Computed values

crystal, symmetry, system, experiment, functional, volume [Å³/atom]
rhombohedral NaUO4 (sodium uranium oxide), #166, +3.6% biaxial strain parallel to (0001), unstrained NaUO4 (R-3m): volume 13.28 Å³/atom (diffraction), r²SCAN+SOC, 14
orthorhombic ordered GaP0.875As0.125, #42, -, -, MACE-MPA-0+D3(BJ) (machine-learned potential), 21
tetragonal PbHgSe2 (lead mercury selenide), #123, -, -, GGA-PBEsol, 26
BaZn2Si, Pmmn, -, -, GGA-PBEsol, 21